Computed values

| Formula | Space group | measured | Functional | Volume [Å³/atom] |
|---|---|---|---|---|
| B6O | R-3m | volume 7.37 Å³/atom (diffraction) | r²SCAN | 7.3 |